Simulation summary

crystal & space group & case & method & remark & result & measured \\
\hline
C12H16Cl4N2O6Pt & P-1, no. 2 & - & HISS & - & CBM effective mass 2.15 m₀ & - \\
Sn2Li2La3 & Immm, no. 71 & -1.2% equibiaxial strain in (001) & DFT (PBEsol) & - & atomic volume 28 Å³ per atom & - \\
tetragonal magnesium fluoride & - & -2% equibiaxial strain in (001) & r2SCAN+D3(BJ) & - & E_strained − E_unstrained 6.577 meV/atom; average in-plane normal stress (+ tensile, − compressive) -4.498 GPa & - \\
C3H2F6O4S2 & P21 & at 1 GPa & HSE06+D3 & - & CBM effective mass 3.13 m₀ & - \\
Zn4MgSe2Te3 & R3m, no. 160 & - & MACE-MPA-0 (machine-learned potential) & - & atomic volume 28 Å³ per atom & - \\
SnLaSbO6 & P-31c, no. 163 & - & MACE-MPA-0 (machine-learned potential) & - & Voigt–Reuss–Hill shear modulus 53.71 GPa; polycrystalline Young's modulus (Hill) 140.8 GPa; ω_max(Γ) of the simulation cell 637.7 cm-1; energy difference ΔE with respect to the P312 ordered configuration -1.170 meV/atom; Poisson's ratio from the Hill-averaged bulk and shear moduli 0.310; longitudinal wave velocity of the polycrystalline aggregate 5.704 km s⁻¹ & - \\
Cs2MgSnS4 & I-42m & - & PET-MAD-S 1.6 (machine-learned potential) & - & Voigt–Reuss–Hill shear modulus 14.37 GPa; polycrystalline Young's modulus (Hill) 36.08 GPa; single-crystal elastic constant C11 45.61 GPa; single-crystal elastic constant C12 8.39 GPa; single-crystal elastic constant C13 7.35 GPa; single-crystal elastic constant C33 94.99 GPa & - \\
InAuAgBa2 & Pmmn, no. 59 & - & DFT (PBEsol) & - & ΔHf -0.5 eV/atom & - \\
chalcopyrite copper aluminum sulfide & - & [100], [001] shear strain component = +2.25% & DFT (PBEsol) & - & hole effective mass (harmonic mean over directions) 0.651 m₀; E_strained − E_unstrained 1.397 meV/atom; shearing stress (τ) 1.098 GPa & unstrained CuAlS2 (I-42d): hole mass 1.1 m_e (single crystal, heavy holes, topmost valence band V1, from exciton translation mass 1.0-1.3, exciton reflectivity analysis) \\
BaTa4C6 & P4/mmm & -1% uniaxial strain along [110] & DFT (PBEsol) & - & atomic volume 15 Å³ per atom & - \\
calcium orthogermanate (Ca2GeO4) & I4/mmm, no. 139 & at a pressure of 16 GPa & DD-RSH-CAM & - & calculated Eg (direct) 8.279 eV & - \\
YTaN2O & Fmmm & - & mBEEF & - & hole effective mass (harmonic mean over directions) 0.356 m₀ & - \\
VCr2CdO6 & R3, no. 146 & ordering with R3 symmetry, 12% of pairs unlike & HSE06 hybrid DFT & - & maximum local spin moment 2.894 Bohr magnetons & - \\
In6S7 & P21/m & +0.8% uniaxial strain along [010] & PET-MAD-S 1.6 (machine-learned potential) & - & atomic volume 23 Å³ per atom & unstrained In6S7 (P21/m): volume 22.86 Å³/atom (diffraction) \\
GaV2S4 & I41/amd, no. 141 & uniaxial strain ε = +2% along [110] & EV93 & - & calculated band-gap energy 0.0 eV & - \\
cubic antiperovskite SnBa3O & - & +2.4% equibiaxial strain in (110) & DFT-LDA & - & atomic volume 31 Å³ per atom & unstrained SnBa3O (Pm-3m): volume 32.34 Å³/atom (diffraction) \\
Sn3S3Se2Te & P3m1 & - & r2SCAN+rVV10 & - & near-Fermi-level density of states (DOS, window half-width ≈ 0.2 eV) 0.136 states/eV per atom & - \\
BAl6As6Sb & R3m, no. 160 & - & r2SCAN meta-GGA & - & ρ 3.915 g/cm^3; mean NN distance 2.399 Å; unit cell dimension a 3.985 Å; c-axis length 68.83 Å; average distance from the As site to the atoms in its nearest-neighbour shell 2.423 Å & - \\
MnNbRh2 & P4/mmm & - & SevenNet-l3i5 (machine-learned potential) & doubtful: it relaxed to a cell whose proportions differ from the given one's by over 8% & ΔHf -0.3 eV/atom & - \\
iron (Fe) & Fm-3m, no. 225 & uniaxial strain ε = +1.5% along [111] & EAM (force field) & - & E_strained − E_unstrained 0.172 meV/atom; uniaxial tensile stress (negative in compression) 0.282 GPa & - \\
VCaF5 & Immm, no. 71 & - & HSE06 hybrid DFT & not the ground state & maximum local spin moment 1.869 Bohr magnetons & - \\
CoFe3Ta2 & P63/mmc, no. 194 & - & MACE-MPA-0 (machine-learned potential) & without LO-TO splitting & highest-frequency Γ mode without LO–TO splitting 276 cm-1 & - \\
orthorhombic tridymite (SiO2) & C2221 & - & DFT (PBEsol) & - & atomic volume 15 Å³ per atom & volume 15.08 Å³/atom (diffraction) \\
CuFeBr2I2 & C2 & - & MACE-MPA-0 (machine-learned potential) & - & ΔHf -0.5 eV/atom & - \\